Task: estimate the LAK result for an atomically thin sheet of 1T-HfS2 [P-3m1] (1-layer-thick film).
Answer: ionization potential 6.86 eV

Q: What does LDA give for an atomically thin sheet of ordered In0.5Ga0.5S [P-3m1] (4-layer)?
A: The ionization potential is 5.90 eV.

Task: estimate the PBEsol+D3(BJ) result for MgSiAs2 (11-20) [P3m1] (thickness t = 8.0 Å).
Answer: ionization potential 4.92 eV

Task: estimate the r2SCAN result for an atomically thin sheet of ordered Hf0.5Zr0.5SSe [Cm] (2-layer) (remark: doubtful).
Answer: ionization potential 6.19 eV

Task: estimate the r2SCAN result for YSc2InN4 (100) [I-4m2] (thickness t = 4.6 Å).
Answer: ionization potential 3.65 eV

Task: estimate the rSCAN result for the (0001) surface of hexagonal-diamond Ge [P63/mmc] (6.7 Å film, hydrogen-capped).
Answer: ionization potential 4.77 eV

Task: estimate the PBEsol result for Si2CGe (010) [Cm] (thickness t = 6.8 Å).
Answer: ionization potential 5.03 eV

Task: estimate the PBEsol result for GeS (11-20) [R3m] (thickness t = 5.6 Å).
Answer: ionization potential 4.65 eV
When GeS (orthorhombic layered, Pnma) is measured, the ionisation energy is 5.74 eV (XPS).

Task: estimate the HSE06@PBE result for Al4GeO8 (001) [C2/m] (thickness t = 15.2 Å).
Answer: ionization potential 7.89 eV

Q: What does optB88-vdW give for TlSbSn2O6 (010) [Amm2] (thickness t = 5.8 Å)?
A: The ionization potential is 5.64 eV.

Q: What does rSCAN give for B1 KCl (110) (thickness t = 8.8 Å)?
A: The ionization potential is 6.15 eV.
Experimentally, KCl (Fm-3m) has an ionisation energy of 8.6 eV (slow-electron absorption).

Task: estimate the BLYP result for wurtzite ZnTe (11-20) [P63mc] (thickness t = 8.6 Å).
Answer: ionization potential 5.00 eV
In the lab, ZnTe (F-43m) shows an ionisation energy of 5.79 eV.